According to r2SCAN+rVV10, Tl(IO₃)(SeO₄) (P2₁) has a bulk modulus B of 38 GPa.
According to DD-r2SCANH with spin-orbit coupling, LiCa4LaMg2S8 (C2/m) has a calculated VBM–CBM gap of 3.91 eV.
At the DFT (PBEsol) level, BaTh(BO3)2 (R-3) shows a bulk modulus B of 86 GPa.
At the r2SCAN meta-GGA level, SrPbAl₄O₂(BO₃)₄ (P-1) shows a calculated VBM–CBM gap of 4.50 eV.
At the r2SCAN meta-GGA level, Co₂Ru₂GaAl₃ (P4/nmm) shows a shear modulus of elasticity of 122 GPa and an elastic modulus of 307 GPa.
At the a hybrid's calculation of manganese's light (HSE06 ΔSCF on r2SCAN+U's structure, scaled to measurement) level, Sr₃AlO₄F (I4/mcm) shows a luminescence energy of divalent manganese of 1.83 eV.
At the r2SCAN meta-GGA level, Ti₄Sb₂O (I4/mmm) shows a ΔHf of -1.12 eV/atom.
At the r2SCAN meta-GGA level, CuInHfSe₃ (Cmcm) (elements: metals) shows a minimum anti-site pair energy of 1.84 eV.